Calculated properties

With an estimate of Ce³⁺'s light (PBEsol ΔSCF and a learned potential's force constants, scaled to measurement), we obtain for Cs2NaLaH6 (Fm-3m) an estimated Ce³⁺ 5d→4f emission energy of 2.13 eV.

With an estimate of Ce³⁺'s light (r2SCAN+U ΔSCF and a learned potential's force constants, scaled to measurement), we obtain for YBeSiO4(OH) (P21/c) an estimated Ce³⁺ 5d→4f emission energy of 3.35 eV.

With an estimate of Ce³⁺'s light (r2SCAN+U ΔSCF and a learned potential's force constants, scaled to measurement), we obtain for Gd8Lu4Al17Si3O45N3 (P1) an estimated Ce³⁺ 5d→4f emission energy of 1.98 eV.

Calculations on Li4Sr2YAlSiN6 (Cm) with an estimate of Ce³⁺'s light (r2SCAN+U ΔSCF and a learned potential's force constants, scaled to measurement) yield an estimated Ce³⁺ 5d→4f emission energy of 1.90 eV.